First-principles data

PET-OMAD-S (machine-learned potential) run on Al in Fm-3m, -2% uniaxial strain along [111] finished: V/N = 16.0 A^3/atom; vs experiment: unstrained Al (Fm-3m): volume = 16.60 Å³/atom (diffraction)
PBEsol run on AlTaO4 in Cmc21 finished: V/N = 11.9 A^3/atom; vs experiment: AlTaO4 (C2/m): volume = 11.73 Å³/atom (diffraction)
PBE run on Nb3Mo2CN4 in Amm2, -0.75% biaxial strain in the (001) plane finished: V/N = 10.5 A^3/atom
Stillinger-Weber (force field) run on sphalerite (zinc monosulfide) finished: V/N = 19.7 A^3/atom; vs experiment: volume = 19.84 Å³/atom (diffraction)